According to DFT (r2SCAN), CdZnZr in P4/nmm, No. 129 has an average volume per atom of 19.4 Å³ per atom.
According to DFT (r2SCAN), Ba2BiTaO6 in R-3 (at 10 GPa) (remark: without LO-TO splitting) has a highest-frequency Γ mode without LO–TO splitting of 831 cm^-1.
At the DFT (r2SCAN) level, VOsPt2 in P4/mmm shows an average volume per atom of 14.3 Å³ per atom.
At the DFT (PBEsol) level, Au6ZnCu2 in P-1 shows a DOS near EF (about ±0.4 eV) of 0.293 states/eV per atom and a highest Γ-point phonon frequency of the simulation cell of 193.0 cm^-1.
At the SevenNet-0 (machine-learned potential) level, CrRh2 in Cmcm (remark: doubtful: it relaxed to a cell whose proportions differ from the given one's by over 8%) shows an average volume per atom of 13.4 Å³ per atom.
At the DFT (r2SCAN) level, Ca2MgO3 in P-3m1, No. 164 shows a calculated band gap Eg of 4.56 eV.
At the HISS level, FeIr2Rh in I-4m2, No. 119 (under an applied pressure of 2 GPa) shows an average volume per atom of 13.4 Å³ per atom.
At the hybrid DFT (HSE06) level, CaGe2O5 in P-1, No. 2 (under biaxial strain of +1% in the (100) plane) shows a calculated smallest direct gap of 4.459 eV, an E(ε) − E(0) of 2.139 meV/atom and an average in-plane normal stress (+ tensile, − compressive) of 2.961 GPa.
At the MS-PBEl level, AuMnO2 in C2/m (remark: not the ground state) shows a maximum local spin moment of 3.740 Bohr magnetons.
At the v2-sregTM level, Bi2PbZn in I-42d, No. 122 (in the unit cell of ZnSnBi2) shows a DOS near EF (about ±0.2 eV) of 0.180 states/eV per atom.
Measurements on GeO2 (α) find a density of 6.239 g/cm³. At the hybrid DFT (HSE06) level, fluorite-type germania shows a calculated density of 6.587 g/cm3, an average nearest-neighbor distance of 2.046 angstrom, a unit-cell parameter a of 4.725 angstrom and a min. NN distance for Ge of 2.046 angstrom.
Experimentally, unstrained CoGeTi (Fe2P type, P-62m) has a = 6.222, c = 3.728 Å. According to DFT (PBEsol), CoGeTi in P-62m, No. 189 (under biaxial strain of +1.2% in the (0001) plane) has a unit-cell parameter a of 6.159 angstrom, a lattice constant c of 3.667 angstrom, a calculated density of 7.420 g/cm3, an average nearest-neighbor distance of 2.445 angstrom, a minimum distance from Ti to its nearest neighbors of 2.592 angstrom and a maximum distance from Ti to its first-shell neighbors of 3.174 angstrom.
According to AM05, ordered In0.75Ga0.25As0.5P0.5 in Pmm2, No. 25 (remark: doubtful: it includes the strain energy of another functional's geometry) has a formation energy per atom of -0.24 eV atom⁻¹.
According to CAM-B3LYP, AuBiCsRb in Ama2, No. 40 (in the unit cell of CsKAuBi) has a calculated band gap Eg of 3.75 eV.
Measurements on TaNi2Ga (Fm-3m) find a volume of 13.05 Å³/atom (diffraction). At the DFT (PBEsol) level, TaNi2Ga in Fm-3m shows an average volume per atom of 12.9 Å³ per atom.
According to DFT (r2SCAN), Cu2F6Te in P-31m, No. 162 has a formation energy per atom of -1.63 eV atom⁻¹.
According to PET-MAD-S 1.6 (machine-learned potential), AsGa6Sb5 in Pmm2, No. 25 has a Debye temperature ΘD from the average sound velocity of 260.9 K.
According to DFT (r2SCAN), BaLu4O8Pb in Amm2, No. 38 has a unit-cell parameter a of 11.22 angstrom, a length of lattice vector b of 3.345 angstrom, a lattice constant c of 11.00 angstrom, a calculated density of 9.435 g/cm3, an average nearest-neighbor distance of 2.253 angstrom and a minimum distance from Pb to its nearest neighbors of 2.399 angstrom.
In the lab, SrCO3 (Pnma) shows a refractive index of 1.61 (at 589 nm). At the DFT (PBEsol) level, SrCO3 in Ama2 shows a wavenumber of the lowest-lying optical phonon at the Brillouin zone centre (negative if imaginary) of 55.06 cm^-1, a direction-averaged optical dielectric constant of 2.711 and a long-wavelength index of refraction (isotropic average) of 1.647.
At the hybrid DFT (HSE06) level, Ag6InSb in P-6m2, No. 187 shows a calculated band gap Eg of 0.00 eV.
According to DFT (PBEsol), CsHfLi2RbSe4 in P2, No. 3 has a polycrystalline longitudinal sound velocity of 2.603 km/s, a shear sound speed (polycrystalline) of 1.511 km/s and a Debye temperature ΘD from the average sound velocity of 160.9 K.
At the rev-vdW-DF2 level, Al3Cu3NbTa in P4mm, No. 99 shows a DOS near EF (about ±0.2 eV) of 0.523 states/eV per atom.
Measurements on BAs (zinc blende, F-43m) find a bulk modulus of 148 GPa. At the PET-OMAD-S (machine-learned potential) level, wurtzite boron arsenide shows a bulk modulus of 140 GPa.
At the DFT (PBEsol) level, Zn7STe6 in R-3m shows a formation energy per atom of -0.19 eV atom⁻¹.
According to PET-OMAD-S+D3(BJ) (machine-learned potential), Al2SSe2 in I41md, No. 109 has an average volume per atom of 25.5 Å³ per atom.
According to MS-PBEl, GaIr2V in Fm-3m, No. 225 has a total magnetic moment per atom of 0.49 Bohr magnetons per atom.
According to DFT (PBEsol), ordered In0.5Ga0.5P0.25Sb0.75 in Cm, No. 8 (under an applied pressure of 6 GPa) (remark: without LO-TO splitting) has a highest-frequency Γ mode without LO–TO splitting of 374 cm^-1.
According to DFT (LDA), In3PSb2 in P3m1 has an average volume per atom of 30.9 Å³ per atom.
At the MACE-MPA-0 (machine-learned potential) level, Li2ZnGeTe4 in I-42m (remark: without LO-TO splitting) shows a highest-frequency Γ mode without LO–TO splitting of 322 cm^-1.
According to vdW-DF2, FeGa in Cmcm, No. 63 (remark: not the ground state) has a total magnetic moment per atom of 0.93 Bohr magnetons per atom.
According to DFT (PBEsol), Ge4N4PtZn in P42/mcm, No. 132 has a direction-averaged optical dielectric constant of 5.105 and a long-wavelength index of refraction (isotropic average) of 2.259.
According to DFT (r2SCAN), Cd2Te7Zn5 in R3m, No. 160 has a calculated smallest direct gap of 1.369 eV.